Simulation summary

MgLaPt4Al2 (space group R-3m), Ga substitutional on Al, substitution level 1/8; DFT-PBEsol; density of states within about 0.4 eV of the Fermi energy 0.383 states/eV per atom
Sr3GaO (space group Pm-3m); DFT-HSE06; bulk modulus B 42 GPa
Sc2CrF8 (space group C2/m), (110) surface, 10.2 Å film; HISS; maximum site-projected spin moment 3.328 Bohr magnetons
Pt4Cu3 (space group R3), Pd substitutional on Pt (site 1 of 2), substitution level 1/16; DFT-HSE06; density of states within about 0.4 eV of the Fermi energy 0.504 states/eV per atom
Ga3NAsSb (010) (space group Cm), 5.7 Å thick; DFT-r2SCAN; surface formation energy 0.6 J/m^2
In3Al3P5Sb (space group Cm); HISS; calculated max. energy gap near EF 1.913 eV; calculated highest occupied to lowest unoccupied eigenvalue gap 1.913 eV
Ba5SrS5O (space group Cm); SevenNet-0 (machine-learned potential); bulk modulus B 29 GPa
GaAl3N2SbAs (space group Cm); DFT-PBEsol; density of states within about 0.4 eV of the Fermi energy 0.265 states/eV per atom
Mg6SeSTe4 (space group Cm); DFT-HSE06; mass per unit volume 3.512 g/cm³; average nearest-neighbor distance ⟨dNN⟩ 2.601 Å; lattice parameter a 7.616 Å; unit-cell edge length b 13.25 Å; unit-cell edge length c 7.616 Å; lattice angle β of the conventional cell 109.3 °
PdSe6Br2 (space group P-1); DFT (LDA); calculated max. energy gap near EF 0.663 eV; calculated highest occupied to lowest unoccupied eigenvalue gap 0.663 eV
Ir4ZnSn7 (space group Immm), close pair; DFT-PBEsol (remark: doubtful); pair interaction energy E_int (negative values indicate attraction) 0.237 eV
Mg2NiAg (110) (space group Fm-3m), 8.9 Å thick; DFT-HSE06 (remark: doubtful: it includes the strain energy of another functional's geometry); surface formation energy 1.0 J/m^2
Cu15IrAl16O32 (space group R-3m); DFT-PBEsol (remark: doubtful: the moment doesn't fit the electron count, so bands are partly filled on this k-mesh); maximum site-projected spin moment 0.520 Bohr magnetons
Zr2AuGe2 (100) (space group P4/mbm), 10.2 Å thick; DFT-HSE06 (remark: doubtful: it includes the strain energy of another functional's geometry); surface formation energy 1.7 J/m^2
Ni3Al2 (100) (space group Fdd2), 6.3 Å thick; DFT (LDA) (remark: doubtful: the cells may differ in a second way, such as a distortion that only some of them made, so their differences needn't come from the stated change); work function Φ 4.9 eV
Na10SrSn12 (space group I-43m); DFT-r2SCAN; calculated max. energy gap near EF 0.941 eV; calculated highest occupied to lowest unoccupied eigenvalue gap 0.941 eV
V4Mo5 (space group C2/m); MACE-MPA-0 (machine-learned potential); bulk modulus B 276 GPa
M-yttrium orthotantalate, Te substitutional on Ta, substitution level 1/4; optB86b-vdW+U; total spin magnetic moment of the cell 1 Bohr magnetons; maximum site-projected spin moment 0.195 Bohr magnetons
zircon-type scandium orthovanadate (space group I41/amd); PBEsol+U; calculated band gap Eg 2.6 eV [measured: optical gap = 3.49 eV (77 K, lowest band of the luminescence excitation spectrum)]
Y4PdS2 (space group Cmcm), neutral vacant Pd site, 28-atom supercell, referenced to the pure elements; DFT-HSE06 (remark: doubtful: it includes the strain energy of another functional's geometry); defect formation enthalpy ΔHf 3.0 eV
Pu2SOF2 (space group P-4m2); DFT-PBEsol (remark: doubtful: the result may have an error that comes from the set-up or the analysis); maximum site-projected spin moment 4.527 Bohr magnetons
Zr5Al3 (space group Fmmm); DFT-PBEsol; atomic volume 20 Å^3/atom
CoPtF6 (space group R-3), Ga substitutional on Co, substitution level 1/4; DFT-r2SCAN; lattice parameter a 4.987 Å; unit-cell edge length c 13.69 Å; average distance from the impurity site to the 6 nearest atoms 1.899 Å; relative change in volume per atom 0.245 %
HfZrN2O (space group I4mm); r²SCAN+SOC (remark: doubtful); hole conductivity effective mass (directional harmonic mean) 0.603 m0
MgHf3Pt2 (010) (space group Pmc21), 8.0 Å thick; DFT-r2SCAN (remark: doubtful); work function Φ 3.7 eV
ordered Sn0.5Si2.5N4 (space group Pm), B substitutional on Si (site 5 of 5), substitution level 1/10; PBEsol+SOC; total spin magnetic moment of the cell 0.901 Bohr magnetons; maximum site-projected spin moment 0.350 Bohr magnetons; max. abs. orbital moment on a single atom 0.000 Bohr magnetons
Mo2AsS2 (space group P21/m); PET-OMAD-S (machine-learned potential); bulk modulus B 105 GPa
Zr2Mo3Si4 (space group P21/c); DFT-HSE06; density of states within about 0.4 eV of the Fermi energy 0.458 states/eV per atom
Bi4As2S3 (space group P-3m1), Te substitutional on S (3-fold site), substitution level 1/12; r²SCAN+D3(BJ); calculated max. energy gap near EF 0.617 eV; calculated highest occupied to lowest unoccupied eigenvalue gap 0.617 eV
Ti2Ge (space group I4/mmm), Pb substitutional on Ge, substitution level 1/10; OFR2; density of states within about 0.4 eV of the Fermi energy 0.999 states/eV per atom
PtNiSb4 (space group P2/m), (110) surface, 6.3 Å film; DFT-HSE06; electron affinity (EA) 4.4 eV
PtAu4Ag4 (space group I4/mmm), (001) surface, 8.2 Å film; DFT-PBEsol; surface formation energy 1.2 J/m^2